{"compound": "MgZnSSe", "space_group": "P3m1", "system": "pressurized to 6 GPa", "method": "HSE06@PBE", "calculated VBM–CBM gap [eV]": 3.0}
{"compound": "hexagonal lanthanum trichloride", "method": "HSE06@PBE", "calculated VBM–CBM gap [eV]": 6.7, "lab value": "optical gap 6.53 eV (10 K, luminescence excitation spectrum)"}
{"compound": "lithium metagallate", "space_group": "I41/amd", "method": "HSE06@PBE", "calculated VBM–CBM gap [eV]": 5.1, "lab value": "LiGaO2 (orthorhombic, Pna21): band gap 5.6 eV"}
{"compound": "TiNbCN", "space_group": "P3m1", "method": "DFT-r2SCAN", "calculated VBM–CBM gap [eV]": 0.0}
{"compound": "δ-HAlO2", "space_group": "Pmn21", "system": "(001) plane strained biaxially by -1.5%", "method": "GW (G0W0@PBE)", "calculated VBM–CBM gap [eV]": 9.2}
{"compound": "TiNbRu2", "space_group": "P4/mmm", "method": "DFT (LDA)", "calculated VBM–CBM gap [eV]": 0.0}
{"compound": "6H-carborundum", "system": "under biaxial strain of +2.4% in the (11-20) plane, other dimensions fixed", "method": "DFT-PBEsol", "calculated VBM–CBM gap [eV]": 1.7, "lab value": "unstrained SiC (6H, P63mc): band gap 3.0 eV (indirect)"}
{"compound": "Al2SbAs", "space_group": "P-4m2", "method": "DFT-PBEsol", "calculated VBM–CBM gap [eV]": 0.6}
{"compound": "diamond cubic elemental silicon", "system": "pressurized to 1.5 GPa", "method": "DFT-PBE", "calculated VBM–CBM gap [eV]": 0.6, "lab value": "Si (diamond cubic, Fd-3m) at ambient pressure: band gap 1.12 eV (300 K, absorptance spectroscopy with Tauc analysis)"}
{"compound": "ZnO", "space_group": "F-43m", "system": "-1.2% uniaxial strain along [110]", "method": "GW (G0W0@PBE)", "calculated VBM–CBM gap [eV]": 1.8, "lab value": "unstrained ZnO (zinc blende, F-43m): band gap 3.27 eV"}
{"compound": "rutile SnO2", "space_group": "P42/mnm", "system": "started as rutile", "method": "DFT-HSE06", "calculated VBM–CBM gap [eV]": 2.4, "lab value": "band gap 3.5 eV (rutile)"}
{"compound": "Ni2AgGe", "space_group": "Fm-3m", "system": "constrained to the Ni2AgSn lattice", "method": "DFT-PBE", "calculated VBM–CBM gap [eV]": 0.0}